DFT results

Formula & Space group & Method & Result & experiment \\
\hline
MnNi9Zn2 & P4/mmm, tetragonal & DFT-r2SCAN & abs(CQ) for Zn 0.440 MHz; highest pure quadrupole resonance frequency of zinc 0.132 MHz & - \\
Na2Sm2Ti3O10 & I4/mmm & DFT-r2SCAN & mean Bader effective charge QB of Na 0.89 e; mean Bader effective charge QB of Sm 2.23 e; mean Bader effective charge QB of Ti 2.31 e; mean Bader effective charge QB of O -1.32 e & - \\
Hf2TiNi4Sb4 & I-42m, tetragonal & DFT-HSE06 & calculated minimum direct energy gap 1.08 eV; calculated E_gap with SO coupling 0.72 eV; calculated smallest same-k valence-to-conduction gap with SOC 1.08 eV & - \\
Hf2ZnAs & P21/m & DFT-r2SCAN & interband ε2 at 0.5 eV 31; interband ε2 at 0.75 eV 21; interband ε2 at 1 eV 21; interband ε2 at 1.25 eV 20; interband ε2 at 1.5 eV 21; interband ε2 at 2 eV 18 & - \\
Hf2Ru5B2As & P4/mbm, tetragonal & DFT-r2SCAN & number of electrons in occupied 5d states per Hf atom 2.8; occupied Hf 5d band center relative to the Fermi level -3.01 eV; number of electrons in occupied 4d states per Ru atom 7.3; occupied Ru 4d band center relative to the Fermi level -2.88 eV; number of electrons in occupied 2p states per B atom 2.4; occupied B 2p band center relative to the Fermi level -4.37 eV & - \\
Li4Mn5O10 & P-1, triclinic & r2SCAN+U shifted to the HSE06 gap & static refractive index n(0) 2.13; ε_inf 4.54; optical constant n at 589 nm 2.23; birefringence in the long-wavelength limit 0.375; birefringence at 589 nm 0.425; lowest photon energy with direct absorption coefficient α_dir ≥ 1 μm⁻¹ 2.94 eV & - \\
MgFeBr4 & C2/m & r2SCAN+U+rVV10 & calculated electronic band gap 2.62 eV & - \\
SrAg2FeF8 & P2/m, monoclinic & DFT-HSE06 & calculated electronic band gap 0.86 eV & - \\
Na2Au2PuSe4 & C2/m & DFT-r2SCAN & DOS at the Fermi level (SOC included) 0.38 per eV per atom & - \\
La2MnCuAs2O2 & P-4m2, tetragonal & DFT-r2SCAN & R at λ = 450 nm 35 %; R at λ = 550 nm 32 %; R at λ = 633 nm 29 %; R at λ = 650 nm 28 % & - \\
LaY2Ag4Sn4 & Immm, orthorhombic & DFT-r2SCAN & shear modulus μ 40.6 GPa; Young's modulus 104 GPa; Poisson's ratio 0.28; mass density 7.72 g/cm^3; bulk modulus 77.7 GPa; universal anisotropy index A^U 0.13 & - \\
C3H10Br3HgN & P2_1/c, monoclinic & r2SCAN+rVV10 shifted to the HSE06 gap & n(589 nm) at 42° from c 1.75; index of refraction at 589 nm along a principal axis tilted 40° from a 1.88; b-axis refractive index at 589 nm 1.90 & - \\
LiRh2Ge & Fm-3m, cubic & DFT-r2SCAN & V/N 12.6 Å³ per atom & - \\
Ba3PtZn3 & C2/m, monoclinic & DFT-r2SCAN & plasma energy 2.36 eV; rms band velocity at the Fermi level 3.32 ×10⁵ m/s; ρ0λ product 31.7 ×10⁻¹⁶ Ω m²; plasma frequency along the direction where it is lowest 2.04 eV; Drude plasma energy (maximum over directions) 2.73 eV; figure of merit ρλ along the optimal transport axis 23.9 ×10⁻¹⁶ Ω m² & - \\
NaMn6(P3O10)(P2O7)2 & P2_1/m, monoclinic & DFT-HSE06 & largest unsigned sphere-projected magnetic moment among manganese sites 4.28 μ_B & - \\
FrCeZnTe3 & Cmcm & r2SCAN+rVV10 & occupied Te 5s band center relative to the valence band maximum -10.97 eV; number of electrons in occupied 5p states per Te atom 4.8; occupied Te 5p band center relative to the valence band maximum -2.29 eV & - \\
LaMnAl4 & Cmcm, orthorhombic & DFT-r2SCAN & number of electrons in occupied 3p states per Al atom 2.1; occupied Al 3p band center relative to the Fermi level -3.04 eV & - \\
La5RuTe4 & I4/m, tetragonal & r2SCAN+rVV10 & (ρλ)_max (worst transport axis) 97.2 ×10⁻¹⁶ Ω m² & - \\
Ac2CuRuO6 & I4/m, tetragonal & r2SCAN+U & mean Bader effective charge QB of Cu 1.16 e; mean Bader effective charge QB of Ac 2.29 e; mean Bader effective charge QB of Ru 1.82 e; mean Bader effective charge QB of O -1.26 e & - \\
Y5AlBi2 & Pbam, orthorhombic & r2SCAN+rVV10 & plasma energy 1.75 eV; rms band velocity at the Fermi level 2.62 ×10⁵ m/s; ρ0λ product 45.5 ×10⁻¹⁶ Ω m²; plasma frequency along the direction where it is lowest 1.20 eV; Drude plasma energy (maximum over directions) 2.16 eV; figure of merit ρλ along the optimal transport axis 31.5 ×10⁻¹⁶ Ω m² & - \\
Rb4Zr6BCl18 & C2/m, monoclinic & r2SCAN+rVV10 shifted to the HSE06 gap & static refractive index n(0) 2.17; ε_inf 4.72; optical constant n at 589 nm 2.29; birefringence in the long-wavelength limit 0.028; birefringence at 589 nm 0.152; lowest photon energy with direct absorption coefficient α_dir ≥ 1 μm⁻¹ 1.81 eV & - \\
Ru3PtGa4 & Pmmm, orthorhombic & DFT-r2SCAN & lightness (L*) 73; color coordinate a* -4; CIELAB yellow-blue coordinate b* 0.00; CIELAB chroma C* 4 & - \\
Ba2RhGa7 & P-4m2, tetragonal & DFT-r2SCAN & ε′(633 nm) -9.2; optical dielectric constant (imaginary part, 633 nm) 24 & - \\
Au2GeBi & R-3m, rhombohedral & DFT-r2SCAN & unscreened intraband plasma energy 8.31 eV; minimum unscreened plasma energy over polarizations 7.65 eV; lowest plasmon excitation energy 9.95 eV; quasi-static Q_LSPR (−ε1/ε2) at 633 nm 0.99; solar energy absorption of an opaque layer 18 %; T_vis of a 10 nm film 14 % & - \\
SrPt5As2 & Immm, orthorhombic & DFT-r2SCAN & unscreened intraband plasma energy 3.11 eV; minimum unscreened plasma energy over polarizations 2.92 eV; lowest plasmon excitation energy 13.72 eV; solar energy absorption of an opaque layer 46 %; T_vis of a 10 nm film 29 %; hyperbolic bandwidth 0.00 eV & - \\
FeNiSb6 & C2/m, monoclinic & DFT-r2SCAN & Fe-site Vzz -1.43 ×10²¹ V/m²; Fe quadrupolar asymmetry parameter ηQ 0.22; Ni-site Vzz -1.95 ×10²¹ V/m²; Ni quadrupolar asymmetry parameter ηQ 0.36; abs(CQ) for Ni 7.65 MHz; highest pure quadrupole resonance frequency of nickel 3.91 MHz & - \\
C11H14ClNO2 & P2_1, monoclinic & r2SCAN+rVV10 & number of electrons in occupied 2p states per C atom 2.8; occupied C 2p band center relative to the valence band maximum -4.67 eV; number of electrons in occupied 1s states per H atom 0.7; occupied H 1s band center relative to the valence band maximum -5.35 eV; number of electrons in occupied 2p states per O atom 4.7; occupied O 2p band center relative to the valence band maximum -3.23 eV & - \\
ZnMo2O4 & P1 & r2SCAN+U & first-order pressure coefficient of the electronic gap 21.4 meV/GPa; calculated bandgap volume deformation potential αV -3.39 eV; calculated volume deformation potential of the minimum direct band gap -2.64 eV; log-log slope of magnetic moment versus volume 0.44; bulk modulus 158 GPa & - \\
BiN2F3 & P2_1/m, monoclinic & DFT-HSE06 & calculated electronic band gap 6.31 eV & - \\
Y4PdPSe2 & P2/m & DFT-r2SCAN & shortest Y–P distance 2.80 Å; shortest Y–Pd distance 2.83 Å; shortest Y–Se distance 2.92 Å & - \\
gallium nitride & P4_2/mnm, tetragonal & DFT-r2SCAN & bulk modulus B 185 GPa & GaN (P63mc): bulk modulus 210 GPa (isotropic average of measured elastic constants) \\
Na2Mn2Si2O7 & P21/c & r2SCAN+U & mean Bader effective charge QB of Na 0.89 e; mean Bader effective charge QB of Mn 1.53 e; mean Bader effective charge QB of Si 3.30 e; mean Bader effective charge QB of O -1.63 e & - \\